Compound & Space group & System & Method & Result & measured \\
\hline
cubic Mo4GaS8 & - & - & r²SCAN & D_calc 5.02 g/cm^3; signed distance to the hull of all other phases (positive above) -11 meV/atom; cohesive energy 4.68 eV atom⁻¹ & - \\
Au3K3As2 & R-3m & - & r²SCAN+rVV10 & D_calc 6.66 g/cm^3; cohesive energy 3.08 eV atom⁻¹ & - \\
Ba2CrWO6 & I4/mmm & - & r²SCAN & D_calc 7.35 g/cm^3; signed distance to the hull of all other phases (positive above) 60 meV/atom; cohesive energy 6.02 eV atom⁻¹ & - \\
SnCsBr2Cl & Pnma & - & r²SCAN+rVV10 & D_calc 4.07 g/cm^3; signed distance to the hull of all other phases (positive above) 8 meV/atom; cohesive energy 3.15 eV atom⁻¹ & - \\
LiRhSi2O6 & C2/c & - & r²SCAN & D_calc 4.17 g/cm^3; cohesive energy 5.71 eV atom⁻¹ & - \\
HoAu3 & P21/m & - & GGA-PBE & D_calc 15.68 g/cm^3; signed distance to the hull of all other phases (positive above) 22 meV/atom; DOS(EF) 0.41 per eV per atom & - \\
HfAs & Fm-3m & - & GGA-PBE & D_calc 10.56 g/cm^3; signed distance to the hull of all other phases (positive above) 92 meV/atom; cohesive energy 5.59 eV atom⁻¹; DOS(EF) 0.47 per eV per atom & - \\
BeCrB & Pnma & - & r²SCAN & D_calc 4.98 g/cm^3; signed distance to the hull of all other phases (positive above) 10 meV/atom; cohesive energy 4.79 eV atom⁻¹; DOS(EF) 0.43 per eV per atom & - \\
Co2Br3Cl & P3m1 & - & r²SCAN+rVV10 & D_calc 4.44 g/cm^3; signed distance to the hull of all other phases (positive above) 120 meV/atom; cohesive energy 3.24 eV atom⁻¹ & - \\
Pb2AgNaF6 & R3 & - & r²SCAN+rVV10 & D_calc 7.13 g/cm^3; signed distance to the hull of all other phases (positive above) 37 meV/atom; cohesive energy 3.93 eV atom⁻¹ & - \\
BaRe(PO4)2 & C2/m & - & r²SCAN & D_calc 5.06 g/cm^3; signed distance to the hull of all other phases (positive above) -2 meV/atom; cohesive energy 5.72 eV atom⁻¹ & - \\
β-hafnium nitride iodide & - & - & r²SCAN+D4 & D_calc 8.46 g/cm^3; signed distance to the hull of all other phases (positive above) 53 meV/atom & - \\
U2Ca3O9 & C2/c & - & r²SCAN+rVV10 & D_calc 5.84 g/cm^3; signed distance to the hull of all other phases (positive above) 129 meV/atom; cohesive energy 6.53 eV atom⁻¹ & - \\
Ga4PdMn & P42/mmc & - & r²SCAN & D_calc 7.48 g/cm^3; signed distance to the hull of all other phases (positive above) 40 meV/atom; cohesive energy 3.40 eV atom⁻¹; DOS(EF) 0.32 per eV per atom & - \\
AgCsPO4 & Cmme & - & r²SCAN & D_calc 4.55 g/cm^3; signed distance to the hull of all other phases (positive above) 13 meV/atom; cohesive energy 4.41 eV atom⁻¹ & - \\
TiRbCl3 & Pm-3m & - & r²SCAN+U+rVV10 & D_calc 3.06 g/cm^3; signed distance to the hull of all other phases (positive above) -34 meV/atom & - \\
Co3Ge & Pm-3m & - & r²SCAN & D_calc 8.92 g/cm^3; DOS(EF) 0.69 per eV per atom & - \\
SrO (strontium monoxide) & P63/mmc & - & r²SCAN & D_calc 4.24 g/cm^3; signed distance to the hull of all other phases (positive above) 86 meV/atom; cohesive energy 5.21 eV atom⁻¹ & SrO (Fm-3m): cohesive energy 5.18 eV per atom (with the zero-point motion left in, extrapolated to 0 K, from enthalpies of formation and atomisation); SrO (rock-salt, Fm-3m): density 5.1 g/cm³ \\
CaKN & P4/nmm & - & r²SCAN & D_calc 2.48 g/cm^3; signed distance to the hull of all other phases (positive above) 207 meV/atom; cohesive energy 2.94 eV atom⁻¹ & - \\
antifluorite dimagnesium stannide & - & - & r²SCAN & D_calc 3.60 g/cm^3; signed distance to the hull of all other phases (positive above) -65 meV/atom; cohesive energy 2.49 eV atom⁻¹ & density 3.6 g/cm³ (cubic, 298 K) \\
cubic perovskite potassium trifluoromanganate & Pm-3m & - & r²SCAN & D_calc 3.42 g/cm^3; signed distance to the hull of all other phases (positive above) -30 meV/atom; cohesive energy 4.34 eV atom⁻¹ & density 3.409 g/cm³ (cubic perovskite, 298 K, X-ray density) \\
MnPdAu & I4mm & - & r²SCAN & D_calc 12.49 g/cm^3; cohesive energy 3.96 eV atom⁻¹; DOS(EF) 0.308 per eV per atom & - \\
Li8Cu3Sb4 & P-43m & no spin & r²SCAN & D_calc 4.90 g/cm^3; cohesive energy 2.79 eV atom⁻¹; DOS(EF) 0.16 per eV per atom & - \\
AlFeBaO4 & C2 & - & r²SCAN+U & D_calc 4.33 g/cm^3; signed distance to the hull of all other phases (positive above) 8 meV/atom & - \\